crystal	space group	system	method	remark	result	experiment
Pb2SSe	P4/mmm	-	HSE06 hybrid DFT	-	theoretical widest band gap in the vicinity of the Fermi level 0.781 eV; theoretical occupied-unoccupied gap 0.781 eV	PbS0.5Se0.5 (alloy, Fm-3m): band gap = 0.33 eV (300 K)
CaRh2Si2	I4/mmm	Ge_Si, 1/10 substitution	r2SCAN+SOC	-	density of states within about 0.4 eV of the Fermi energy 0.328 states/eV per atom	-
BiIn2Se4	Imma	Ge_In (6-fold site), 1/8 substitution	DFT-LDA	-	density of states within about 0.4 eV of the Fermi energy 0.213 states/eV per atom	-
MoOsTe4W	P-1	-	PET-OMAD-S (machine-learned potential)	-	ΔH_f -0.09 eV atom⁻¹	-
As3Au6Cs2Rb4Sb	Pm	-	AM05	-	hole effective mass (harmonic mean over directions) 0.630 m_e; mixing energy relative to CsRb2Au3Sb2 and CsRb2Au3As2 in the R-3m structure 1.649 meV per atom	-
CrRh2Te4(001) surface	C2/m	17.8 Å thick	r2SCAN meta-GGA	-	vacuum work function 4.88 eV	-
C5MoSi2Ti2	R3m	Ti_Si^{×} (site 2 of 2), 40 atoms/cell	WC	-	density of states within about 0.4 eV of the Fermi energy 0.331 states/eV per atom	-
HfZr2O	Pnna	neutral O vacancy, 32-atom cell	r2SCAN meta-GGA	-	average outward relaxation of the first-neighbor shell around the defect 0.011 angstrom; displacement d_max of the most displaced host atom 0.042 angstrom	-
ScBi2SbSe6	-	As substituting for Se (site 2 of 6) in a sheet, 1 in 24	DFT-LDA	doubtful	vacuum work function 6.01 eV	-
Co4Ni4PdPt4	I4/m	-	optPBE-vdW	doubtful: it includes the strain energy of another functional's geometry	mixing energy relative to Co4Pt5Ni4 and Co4Pd5Ni4 in the I4/m structure -14.64 meV per atom	-
AgIn3La2(11-20) surface	P3m1	7.3 Å thick	HSE06 hybrid DFT	-	theoretical bandgap energy 0.00 eV	-
Bi2GeSe5Sn(010) surface	Cm	5.8 Å thick	HSE06 hybrid DFT	-	theoretical lowest direct band-gap energy E_dir 1.810 eV	-